First-principles data

formula; symmetry; system; experimental value; method; remark; result
MgPb2S3; P3m1; -; -; r2SCAN+rVV10; -; theoretical smallest direct gap 1.577 eV
Ba2CuAgCd2S5; Cm, no. 8; -; -; GW (G0W0 from r2SCAN); -; theoretical band gap 1.89 eV
Rb2GaF5; P4/mmm; -; -; HISS; -; theoretical band gap 9.07 eV
SrLuAgSe3 (strontium lutetium silver selenide); Cmcm, no. 63; -; -; r2SCAN+D3(BJ)-ATM; -; mean electron effective mass 0.61 electron masses
Sn2Bi2Te5 (tin bismuth telluride); Cm, no. 8; -; -; r2SCAN+SOC; -; formation energy -0.19 eV per atom
MgCdO2 (magnesium cadmium oxide); R3m, no. 160; -; -; PBEsol+D3(BJ); -; lowest optical phonon at the zone centre (negative if imaginary) 77.98 cm⁻¹
NaO3 (sodium ozonide); P2_1, no. 4; +1% [001] uniaxial strain; unstrained NaO3 (Imm2): volume 13.33 Å³/atom (diffraction); PBEsol; -; volume 13.4 Å³ per atom
intermetallic TiAg2; P4/nmm, no. 129; -; -; LDA; -; lowest optical phonon at the zone centre (negative if imaginary) 78.17 cm⁻¹
intermetallic Ba2Y2LiAg3; I4mm, no. 107; -1% [001] uniaxial strain; -; SOGGA11; -; "density of states within about 0.2 eV of the Fermi level 0.989 states/eV per atom; energy relative to the unstrained cell 0.597 meV/atom; uniaxial stress, positive in tension -0.426 GPa"
Sr2CrNbO6; C2/m; +2% uniaxial strain along [010]; unstrained Sr2CrNbO6 (Fm-3m): band gap 2.36 eV (diffuse reflectance); CAM-B3LYP; not the ground state; theoretical band gap 6.59 eV
SnTaGe2; P3m1; -; -; AM05; doubtful: it includes the strain energy of another functional's geometry; formation energy 0.32 eV per atom
MgHg3S4 (magnesium mercury sulfide); P3m1, no. 156; -; -; vdW-DF-cx; -; volume 24.8 Å³ per atom
CdSiGeO5; C2/c, no. 15; -; -; HISS; -; volume 10.4 Å³ per atom
intermetallic ZrV3; Fm-3m, no. 225; lattice fixed to that of TiV3; -; PBEsol; -; theoretical band gap 0.00 eV
intermetallic NbNi8; I4/mmm, no. 139; -; -; HISS; doubtful: the cell isn't fully relaxed; theoretical band gap 0.00 eV
Re2SSeTe2; P3m1, no. 156; -; -; LDA; -; "density of states within about 0.2 eV of the Fermi level 0.909 states/eV per atom; largest spin moment on one atom 0.000 μB"
SnS2 (tin(IV) sulfide); I4/mmm, no. 139; -; SnS2 (hexagonal, P-3m1): density 4.5 g/cm³; rVV10; -; "density 4.660 g/cm³; mean distance to the nearest neighbour 2.771 Å; lattice constant a 3.816 Å; lattice constant c 17.89 Å; mean distance from the S site to its first shell of neighbours 2.769 Å"
HfZr2TiN2; Amm2; -; -; MACE-MPA-0 (machine-learned potential); -; volume 15.1 Å³ per atom
HfO2 (hafnium dioxide); Pmn2_1, no. 31; under +3.38% shear between [100] and [010]; -; TM; -; "energy relative to the unstrained cell 3.617 meV/atom; shear stress 3.086 GPa"
intermetallic MgYIr4; F-43m, no. 216; -; -; r2SCAN; -; "density of states within about 0.2 eV of the Fermi level 0.865 states/eV per atom; Drude plasma energy (mean over directions) 3.513 eV; resistivity times mean free path, ρλ (mean over directions) 13.44 10⁻¹⁶ Ω m²"
Ge7C3; Imm2, no. 44; -; -; r2SCAN; -; lowest optical phonon at the zone centre (negative if imaginary) 65.95 cm⁻¹
intermetallic Au3Li; P4/mmm, no. 123; -; -; r2SCAN; without LO-TO splitting; highest zone-center phonon frequency 369 cm⁻¹
intermetallic Zr4PtAu; P4/mmm, no. 123; -; -; r2SCAN; -; "density of states within about 0.4 eV of the Fermi level 0.602 states/eV per atom; highest zone-centre vibration of the computed cell 233.7 cm⁻¹"
Hg2TeSe; Pmn2_1, no. 31; -; -; r2SCAN+D3(BJ); -; "highest zone-centre vibration of the computed cell 175.7 cm⁻¹; energy of mixing from HgSe and HgTe in the Pnma structure 11.39 meV/atom"